Simulation summary

We ran GGA-PBEsol on monoclinic CoNiAl2 (Pm) (+0.8% biaxial strain in the (001) plane) and found that its volume is 12.2 Å³ per atom.
When rhombohedral Ti4WC5 (R-3m) (+1% uniaxial strain along [0001]) is calculated with SevenNet-0 (machine-learned potential), the volume is 10.3 Å³ per atom.
We ran rev-vdW-DF2 on Nb2WMoS8 (P-6m2) and found that its volume is 18.5 Å³ per atom.
We ran PW91 on cubic SrTiO3 and found that its volume is 12.2 Å³ per atom. As measured, it has a volume of 11.91 Å³/atom (diffraction).
When tetragonal Cs2SnCdCl6 (P4/mmm) is calculated with MACE-MPA-0 (machine-learned potential), the volume is 32.9 Å³ per atom.
We ran MACE-MPA-0 (machine-learned potential) on rhombohedral LuGa2AlO6 (R3) and found that its volume is 10.4 Å³ per atom.
When hcp Au (P63/mmc) is calculated with EAM (force field), the volume is 17.0 Å³ per atom. Measurements on it find a volume of 17.77 Å³/atom (diffraction).
When In5GaN6 (Cm) (+1.6% uniaxial strain along [001]) is calculated with DFT-LDA, the volume is 14.4 Å³ per atom.
We ran PET-OMat-S (machine-learned potential) on Na3ScF6 (P21/c) (-1% biaxial strain in the (001) plane) and found that its volume is 13.5 Å³ per atom. Experimentally, unstrained Na3ScF6 (P21/c) has a volume of 13.20 Å³/atom (diffraction).
We ran PBEsol+D3(BJ) on hexagonal CdF2 (P6_222) (remark: doubtful: it relaxed to a cell whose proportions differ from the given one's by over 8%) and found that its volume is 30.0 Å³ per atom. Experiment gives CdF2 (Fm-3m) a volume of 13.03 Å³/atom (diffraction).
We ran r2SCAN+D3(BJ) on hexagonal BiI (P6_3/mmc) and found that its volume is 46.4 Å³ per atom. In experiments on BiI (C2/m), the volume is 39.31 Å³/atom (diffraction).
When trigonal In2GaN3 (P-3m1) (+1.5% biaxial strain in the (10-10) plane) is calculated with DFT-LDA, the volume is 11.4 Å³ per atom.
When hexagonal Ta2NbC3 (P-62m) (at 4 GPa) is calculated with SevenNet-l3i5 (machine-learned potential), the volume is 11.8 Å³ per atom.
When trigonal ordered HfTa0.5Nb0.5N2 (P3m1) (P3m1 order with 20% unlike pairs) is calculated with GGA-PBEsol, the volume is 10.9 Å³ per atom.
We ran GGA-PBEsol on trigonal Zn3S2Se (P3m1) (P3m1 order with 33% unlike pairs) and found that its volume is 20.3 Å³ per atom.
We ran GGA-PBEsol on rhombohedral ZrAg (R-3m) and found that its volume is 19.2 Å³ per atom. In the lab, ZrAg (P4/nmm) shows a volume of 19.85 Å³/atom (diffraction).
We ran GFN1-xTB (tight binding) on InN (F-43m) (+3% biaxial strain in the (111) plane) and found that its volume is 18.0 Å³ per atom. As measured, unstrained InN (P63mc) has a volume of 15.39 Å³/atom (diffraction).
We ran SevenNet-0 (machine-learned potential) on tetragonal Ta3VS10 (P4mm) (at 3 GPa) and found that its volume is 31.5 Å³ per atom.
We ran PET-OMAD-S (machine-learned potential) on TaNbO5 (Pm) (+2.4% biaxial strain in the (001) plane) and found that its volume is 14.2 Å³ per atom.
When orthorhombic BaSrNbTiO6 (Pmmm) is calculated with r²SCAN, the volume is 13.0 Å³ per atom.
We ran rSCAN on cubic Fe (Fm-3m) and found that its volume is 9.9 Å³ per atom. Experimentally, Fe (Im-3m) has a volume of 11.64 Å³/atom (10 K, diffraction).
When Hf3ZrO8 (P2/m) (at 3 GPa) is calculated with LAK, the volume is 12.6 Å³ per atom.
We ran GGA-PBE on hexagonal Ag2O (+2% uniaxial strain along [11-20]) and found that its volume is 14.8 Å³ per atom. Experimentally, unstrained Ag2O (Pn-3m) has a volume of 17.98 Å³/atom (diffraction).
We ran GGA-PBE on ZrW2TiSi4 (Pm) and found that its volume is 15.2 Å³ per atom.
When rhombohedral TaCo3 (R-3m) (+4.5% uniaxial strain along [0001]) is calculated with EAM (force field), the volume is 12.5 Å³ per atom. Experimentally, unstrained TaCo3 (R-3m) has a volume of 12.21 Å³/atom (diffraction).
When cubic Nb4C3N (Pm-3m) is calculated with RPBE, the volume is 11.5 Å³ per atom.
We ran GGA-PBEsol on monoclinic ordered PbMgS1.75Se0.25 (Cm) (+1% biaxial strain in the (100) plane) and found that its volume is 27.1 Å³ per atom.
When WCrO6 (Cmm2) is calculated with GGA-PBE, the volume is 13.6 Å³ per atom.
We ran SevenNet-0 (machine-learned potential) on hexagonal Ru2Co3Ag5 (P-6m2) and found that its volume is 15.2 Å³ per atom.
When LuIn3 (Pm-3m) is calculated with PET-OMat-S (machine-learned potential), the volume is 24.7 Å³ per atom. Measurements on it find a volume of 23.59 Å³/atom (diffraction).
When Li2NbBiO6 (R3) (-1% biaxial strain in the (0001) plane) is calculated with PET-MAD-S 1.6+D3(BJ) (machine-learned potential), the volume is 11.3 Å³ per atom.
When monoclinic In4AlSbPAs5 (Cm) is calculated with PET-MAD-S 1.6 (machine-learned potential), the volume is 27.8 Å³ per atom.